Computed values

Ca2ScSbO6 (space group Fm-3m) | DFT-r2SCAN | E_form -2.89 eV per atom
rock-salt HfN | WC | volume 11.5 A^3/atom; vs expt.: volume = 11.53 Å³/atom (diffraction)